With HSE06 hybrid DFT, we obtain for ordered In0.5Al0.5P0.25As0.75 [P-4m2] (-1% equibiaxial strain in (110)) a frequency of the lowest Γ-point optical mode (negative values denote imaginary frequencies) of 60.22 cm⁻¹. Calculations on Mg2ZnBe3As3H3 [R3] with HSE06 hybrid DFT (remark: doubtful: the cell and its end members may not have kept one structure) yield a ΔE_mix vs. P3m1 MgBeAsH and P3m1 ZnBeAsH of 1.592 meV atom⁻¹. With r2SCAN meta-GGA, we obtain for Na2HgSnCl6 [R3] a conduction-band effective mass of 0.80 mₑ. With LAK, we obtain for MoPt3 [Pm-3m] (on the lattice of CrPt3) an average DOS within approximately ±0.2 eV of the Fermi level of 0.695 states/eV per atom, a mean Fermi velocity ⟨vF⟩ of 4.180 10⁵ m/s, a spin polarization near the Fermi level of 63.80 % and a maximum spin magnetic moment on a single atom of 1.862 μ_B. Calculations on ScZr3N4 [Cmmm] with PET-OMat-S (machine-learned potential) yield a bulk modulus B of 225 GPa. Calculations on Hf3Rh6Zn2Ga [Immm] (under 10 GPa) with TM yield an average DOS within approximately ±0.4 eV of the Fermi level of 0.418 states/eV per atom. With SevenNet-l3i5 (machine-learned potential), we obtain for TiSi3C4 [Pmm2] (+1% biaxial strain in the (001) plane) an atomic volume of 11 Å³ per atom. With PET-OMAD-S (machine-learned potential), we obtain for HgAsP [P3m1] a bulk modulus B of 20 GPa. Calculations on MgZn5O6 [P3m1] with GW (G0W0 from HSE06) yield a calculated energy gap of 3.4 eV. Calculations on MgCd3S2Se2 [R3m] (-1% biaxial strain in the (0001) plane) with r2SCAN meta-GGA yield a calculated smallest direct gap of 0.883 eV. Calculations on Lu5TlWO12 [P1] with DFT (PBEsol) yield a θD from elastic constants of 367.9 K. With HSE06 hybrid DFT, we obtain for AgSbS [C2/m] a calculated smallest direct gap of 0.660 eV. Calculations on MgPd2Al [Fm-3m] with r²SCAN+D3(BJ)-ATM yield an average DOS within approximately ±0.2 eV of the Fermi level of 0.355 states/eV per atom, a mean Fermi velocity ⟨vF⟩ of 9.793 10⁵ m/s, a direction-averaged Drude plasma frequency of 8.259 eV and a ⟨ρλ⟩ (orientational average) of 7.694 10⁻¹⁶ Ω m². Calculations on Ti2V3Mn [R-3m] with HSE06 hybrid DFT (remark: without LO-TO splitting) yield a highest Γ-point phonon frequency of 358 cm⁻¹. With DFT (PBEsol), we obtain for Sn3Si5GeC3 [Cm] (+3% biaxial strain in the (001) plane) a ΔE vs. the undeformed cell of 22.75 meV atom⁻¹ and an average in-plane stress (tensile positive) of 6.348 GPa. Calculations on L21 VCo2Al with DFT (PBEsol) yield an average DOS within approximately ±0.2 eV of the Fermi level of 0.537 states/eV per atom, a mean Fermi velocity ⟨vF⟩ of 2.364 10⁵ m/s, a spin polarization near the Fermi level of 82.18 % and a maximum spin magnetic moment on a single atom of 0.896 μ_B. As measured, it has an ordered moment of 0.92 μB (for Co).